Computed values

matlockite-type BiOCl / r2SCAN+rVV10 / calculated isolated monolayer bandgap: 3.20 eV
Sr3NdMn2O8 in Amm2 / r²SCAN / E_f: -2.90 eV/atom
MnCs2S2 in Ibam / r²SCAN / volume per atom: 32.9 Å³/atom [observed: volume 33.54 Å³/atom (diffraction)]
MnCuRbTe2 in I-4m2 / r2SCAN+rVV10 / E_f: -0.73 eV/atom